HSE06 predicts that NbSrLi<sub>2</sub>F<sub>8</sub> (I-4, #82) has a theoretical bandgap energy of 3.26 eV.

r2SCAN gives tristrontium tungstate (Sr<sub>3</sub>WO<sub>6</sub>) (R-3, #148) a theoretical bandgap energy of 3.69 eV.

HSE06 predicts that CePbN (P4/nmm, #129) has a theoretical bandgap energy of 0.00 eV.

HSE06 predicts that ordered MgW<sub>0.5</sub>Mo<sub>0.5</sub>O<sub>3</sub> (P2<sub>1</sub>/c, #14) has a theoretical bandgap energy of 1.39 eV.

HSE06 gives RhGeS (P2<sub>1</sub>, #4) a theoretical bandgap energy of 0.98 eV.

HSE06 predicts that Nd2PmIn3Te6 (C2/m) (remark: 4f levels left out) has a theoretical bandgap energy of 0.12 eV.

r2SCAN predicts that La<sub>4</sub>SrN<sub>5</sub> (Immm, #71) has a theoretical bandgap energy of 0.00 eV.

HSE06 predicts that Sn2Sb2Te5 (P-3m1) has a theoretical bandgap energy of 0.44 eV.

HSE06 predicts that Rb2LiNbS4 (Fddd) has a theoretical bandgap energy of 3.13 eV.

HSE06 predicts that V<sub>4</sub>ZnCu<sub>3</sub>O<sub>14</sub> (P1, #1) has a theoretical bandgap energy of 3.34 eV.

r2SCAN+U+rVV10 gives Tc<sub>2</sub>MnHgO<sub>8</sub> (P-3m1, #164) a theoretical bandgap energy of 1.58 eV.

In experiments on NbS2 (P63/mmc), the band gap is 0 eV (a metal, no gap). HSE06 gives 2H-niobium disulfide a theoretical bandgap energy of 0.00 eV.